DFT results

compound, symmetry, system, method, remark, result, observed
Hf4Rh5Ir, "Cmmm, No. 65", -, r²SCAN, -, bulk modulus K 197 GPa, -
Bi3O2Se3, "I4/mmm, No. 139", Se monovacancy, the study of a defect in DD-RSH-CAM (with r²SCAN+rVV10's lattice and size correction), -, "distance of the deepest charge transition level from the closer band edge, calculated with DD-RSH-CAM 0.12 eV", -
BeGeAsP, "Cc, No. 9", -, HSE, -, atomic volume 18.5 Å^3/atom, -
CaRh2Si2, "I4/mmm, No. 139", -, r²SCAN, -, calculated density 6.04 g cm⁻³; cohesive energy 5.51 eV per atom; density of states at the Fermi level 0.279 per eV per atom, -
BiScSe3, "Pnma, No. 62", -, r²SCAN+rVV10, -, computed band-gap energy 1.33 eV, -
PdZr7O16, "P1, No. 1", -, r²SCAN, -, shear modulus G 81 GPa; elastic modulus 205 GPa, -
Gd2In, "P63/mmc, No. 194", -, r²SCAN, -, atomic volume 28.9 Å^3/atom, volume = 28.57 Å³/atom (diffraction)
TlZrTe2, "P-3m1, No. 164", (10-12) facet, r²SCAN, -, surface energy 0.29 J/m2, -
zinc-blende ZnS, "F-43m, No. 216", -, r²SCAN+rVV10, -, energy separation to the next conduction band at the CBM 4.14 eV; minimum splitting between the top two valence bands near the VBM 0.00 eV; smallest principal effective mass of holes 0.74 mₑ; effective hole mass mh* along the direction of largest mass 0.74 mₑ; splitting between the spin-up and spin-down valence band maxima 0.00 eV; vertical energy spacing from the valence band edge to the next band below 0.00 eV, "hole mass = 0.59 m_e (zincblende, 300 K)"
CuAlTeS, "I212121, No. 24", -, HSE, -, formation enthalpy -0.69 eV per atom, -
cubic strontium fluoride, -, spin polarisation off, r²SCAN, -, formation enthalpy -4.25 eV per atom, SrF2 (Fm-3m): formation enthalpy = -1216.3 kJ/mol (298 K)
LaGeSi, "I41md, No. 109", (112) facet, r²SCAN, "on the Ge side of (112), next to La and Si", r2SCAN activation energy for dissociation of adsorbed H2 0.67 eV; H2 dissociation barrier starting from the gas-phase molecule at the r2SCAN level 0.539 eV; r2SCAN dissociative adsorption energy of H2 (adjacent fragments) 0.51 eV; r2SCAN TS energy for H2 dissociation relative to the gas-phase molecule and clean surface 0.54 eV, -